DFT results

We ran SevenNet-0 (machine-learned potential) on the InGaAlAs3(11-20) surface (P3m1, no. 156) (4.2 Å thick film) and found that its γ_surf is 0.38 J/m2.
When a free-standing 2D crystal of skippenite (Bi2Se2Te) (R-3m, no. 166) (3-layer-thick film) is calculated with r²SCAN+D3(BJ), the theoretical E_gap is 0.89 eV. As measured, bulk Bi2Se2Te (alloy, R-3m) has a band gap of 0.25 eV (ARPES at 10-80 K).
When CaPb3I8 (P-3m1) is calculated with PBE+D3(BJ), the average high-frequency dielectric constant is 5.554 and the polarization-averaged long-wavelength refractive index is 2.357.
We ran GGA-PBEsol on Va_Te[0] in LaSbTe (P4/nmm, no. 129) (24-atom cell, μi = μi(pure element)) and found that its formation enthalpy is 2.63 eV.
We ran PBE+D3(BJ) on a free-standing 2D crystal of ordered In0.75Ga0.25Te0.5Se0.5 (Cm, no. 8) (1L) (remark: doubtful) and found that its electron affinity is 4.27 eV.
We ran r2SCAN meta-GGA on Th_Co[0] in ThCoSi3 (I4mm, no. 107) (cell size N_atoms = 25) and found that its average outward relaxation of the first-neighbor shell around the defect is 0.339 Å and its maximum atomic displacement in the host lattice is 0.995 Å.
When Al substituting for Si (site 4 of 9) in GeSi9 (R3m) (1 in 36) is calculated with GGA-PBEsol, the a-axis length is 3.862 Å, the cell length c is 47.42 Å, the average of the 4 shortest interatomic distances from the doping site is 2.425 Å and the volume change per atom is 0.644 %.
We ran GGA-PBEsol on the (010) surface of orthorhombic BaCl2 (Pnma) (4.7 Å film) and found that its ionization potential is 7.81 eV.
When Va_Te[0] in a sheet of Sc2SeTe2 (cell size N_atoms = 35) is calculated with GGA-PBE (remark: doubtful), the M_tot per cell is 0.498 Bohr magnetons and the largest on-site spin moment is 0.051 Bohr magnetons.
We ran PET-MAD-S 1.6 (machine-learned potential) on bcc W and found that its volume per atom is 15.9 Å3/atom. In the lab, it shows a volume of 15.85 Å³/atom (298 K, diffraction).
We ran SCAN on Ge5Si4C3 (Cm) (remark: doubtful: it includes the strain energy of another functional's geometry) and found that its heat of formation is 0.33 eV per atom.
We ran PW91 on the (010) surface of orthorhombic NiGe (Pnma) (5.1 Å film) (remark: doubtful: it includes the strain energy of another functional's geometry) and found that its γ_surf is 1.38 J/m2.